Computed values

When NbSiAs (P4/nmm) is measured, the volume is 16.04 Å³/atom (diffraction). At the DFT (PBEsol) level, NbSiAs in P4/nmm, #129 shows a volume of 15.8 Å^3/atom.

According to PET-OMat-S (machine-learned potential), the (110) surface of zinc-blende InSb in F-43m (4.7 Å film) has a surface energy per unit area of 0.30 J/m^2.

According to DFT (PBEsol), In2PSb in P3m1, #156 has a lattice parameter a of 4.368 angstrom, a c-axis length of 7.220 angstrom, a crystal density of 5.322 g/cm3, an average nearest-neighbor distance of 2.622 angstrom and a closest atom–atom distance of 2.553 angstrom.

According to DFT (PBEsol), a neutral C vacancy in Ge3C in R3m (28-atom cell) has a density of states within about 0.4 eV of the Fermi energy of 0.192 states/eV per atom.

According to DFT (PBE), the Pt_Ni[0] defect (next to 1 Co, 4 Fe and 7 Pt) in Ni3Pt5CoFe3 in P2/m, #10 (24-site supercell) has a density of states within about 0.4 eV of the Fermi energy of 0.857 states/eV per atom, a spin polarization near the Fermi level of -41.68 %, a total spin magnetic moment of the cell of 30.06 μB and a max. atomic spin moment ms of 3.155 μB.

At the DFT (PBE) level, a (11-20)-cut slab of GeTe (~13 Å thick, outermost Ge replaced by Cd) shows a VBM depth below vacuum of 4.68 eV.

According to DFT-LDA, the Ga_In[0] defect (site 1 of 3) in GaIn3O6 in R3, #146 (40 atoms per supercell, pure elements as reference) (remark: doubtful: it includes the strain energy of another functional's geometry) has an E_form of -0.26 eV.

At the AM05 level, the TiSi3C4(11-20) surface in P3m1, #156 (4.7 Å thick) (remark: doubtful: it includes the strain energy of another functional's geometry) shows a surface energy per unit area of 2.59 J/m^2.

At the r2SCAN meta-GGA level, the CaLiN(010) surface in Pnma, #62 (3.6 Å thick) shows a surface energy per unit area of 0.90 J/m^2.

According to DFT (PBEsol), the In_Sn defect in a sheet of TiSnSe4 (doped with 16.7% indium) has a density of states within about 0.4 eV of the Fermi energy of 0.312 states/eV per atom.

At the DFT (PBE) level, the V_Si[0] defect (site 1 of 5) in Sn6GeSi5 in P1, #1 (24-site supercell) shows a computed gap between the highest occupied and lowest unoccupied levels of 0.000 eV.

According to PET-OMat-S (machine-learned potential), the Si_i[0] defect in SnSi4C5 in P3m1, #156 (30 atoms per supercell, pure elements as reference) has an E_form of 5.44 eV.